1. L12 TaCo3 (space group Pm-3m): DFT (PBEsol) volume 11.5 Å³ per atom [experiment: volume 12.36 Å³/atom (diffraction)]
2. barium copper oxide BaCu2O2 (space group I41/amd, #141): rigid-ion Morse (force field) (remark: doubtful: it relaxed to a cell whose proportions differ from the given one's by over 8%) volume 16.0 Å³ per atom [experiment: volume 16.48 Å³/atom (diffraction)]
3. vanadium molybdenum carbide V3MoC4 (space group I4/mmm, #139): DFT (r2SCAN) density of states within about 0.4 eV of the Fermi level 0.559 states/eV per atom, energy relative to the P4/mmm order -6.226 meV/atom
4. NaBrF (space group I4/mmm, #139), using the NaClF cell parameters: DFT (r2SCAN) calculated band gap 0.94 eV
5. bismuth niobate (space group Cmc21, #36): DFT (PBEsol) calculated smallest direct gap 2.752 eV [experiment: BiNbO4 (P-1): optical gap 3.36 eV (at an unstated temperature, by diffuse reflectance, on a polycrystal)]
6. hafnium tantalum gallium carbide HfTaGaC (space group P-3m1, #164): DFT (PBEsol) volume 14.9 Å³ per atom
7. Cd4GeSiO8 (space group P2/m), +2.4% biaxial strain in the (010) plane: hybrid DFT (HSE06) calculated smallest direct gap 2.054 eV
8. ZrNbAg12Sb2 (space group I4/mmm): PET-OMat-S (machine-learned potential) shear modulus (Hill average) 18.28 GPa, Young's modulus (Hill average) 51.09 GPa, elastic constant C11 97.02 GPa, elastic constant C12 68.95 GPa, elastic constant C13 81.55 GPa, elastic constant C33 96.45 GPa
9. hafnium titanium oxide Hf2TiO (space group Cc, #9), using the Hf2ZrO cell parameters: optB86b-vdW density of states within about 0.2 eV of the Fermi level 0.458 states/eV per atom
10. tantalum niobium tungsten selenide Ta2NbWSe8 (space group Pmm2, #25): r2SCAN-L (remark: doubtful: it includes the strain energy of another functional's geometry) energy of formation -0.81 eV per atom
11. calcium silver gold oxide Ca4AgAuO6 (space group Cmcm, #63), P = 20 GPa: M08-SO calculated smallest direct gap 5.654 eV
12. C14H4Se12 (space group P21, #4): rVV10 (remark: without LO-TO splitting) top optical phonon 3074 cm⁻¹
13. Y4CuAuZn2 (space group Pmm2): vdW-DF-C09 energy of formation -0.47 eV per atom
14. Ba2IrAu (space group R3m), +2.4% biaxial strain in the (0001) plane, other dimensions held: DFT (r2SCAN) mean Fermi velocity 2.129 10⁵ m/s, mean in-plane stress, positive in tension 2.084 GPa
15. ordered Al0.5Ga0.5N (space group P3m1, #156): DFT (PBEsol) lattice constant a 3.146 Å, lattice constant c 5.096 Å, density 4.741 g/cm³, mean distance to the nearest neighbour 1.909 Å, shortest distance from N to its first shell of neighbours 1.898 Å, longest distance from N to its first shell of neighbours 1.960 Å
16. chromium(III) telluride (space group R-3, #148), using the Ti2Te3 cell parameters: MS-B86bl net moment 1.21 μB per atom [experiment: unstrained Cr2Te3 (P-31c): net moment 0.8 μB/atom (from magnetisation measurements)]
17. P3Se4 (space group R-3m): rVV10 lowest optical phonon at the zone centre (negative if imaginary) -155.6 cm⁻¹
18. C6H12Se2 (space group P-1, #2), P = 1 GPa: HSE06+D3 calculated band gap 2.69 eV
19. C10HgMn2O10 (space group P-1), +1.5% biaxial strain in the (010) plane: optB86b-vdW+U calculated smallest direct gap 2.821 eV
20. intermetallic Rh3Co (space group Pm-3m, #221), uniaxial [110] strain of -1.5%: DFT (PBEsol) density 11.93 g/cm³, mean distance to the nearest neighbour 2.593 Å, shortest distance from Rh to its first shell of neighbours 2.593 Å, longest distance from Rh to its first shell of neighbours 2.634 Å, mean transverse strain 0.374 %
21. lanthanum palladium arsenide LaPdAs (space group I41md, #109): DFT (r2SCAN) bulk modulus 100 GPa
22. Cu6Si (space group P4/mmm): PET-OMat-S (machine-learned potential) elastic constant C44 64.85 GPa, Poisson's ratio (Hill average) 0.394, longitudinal speed of sound in a polycrystal 4.720 km/s, transverse speed of sound in a polycrystal 1.973 km/s, elastic Debye temperature 283.9 K
23. intermetallic PtAuSn6 (space group R-3, #148): DFT (LDA) density of states within about 0.2 eV of the Fermi level 0.424 states/eV per atom
24. C2H6N10O2 (space group P-1, #2), P = 6 GPa: r2SCAN+D3(BJ) lattice constant a 4.678 Å, lattice constant b 5.488 Å, lattice constant c 6.296 Å, density 2.268 g/cm³, mean distance to the nearest neighbour 1.203 Å, shortest distance from H to its first shell of neighbours 1.030 Å [experiment: C2H6N10O2 (P-1): a = 4.75, b = 5.893, c = 6.704 Å (single crystal, 153.15 K, single-crystal X-ray diffraction, on the paper's own axes)]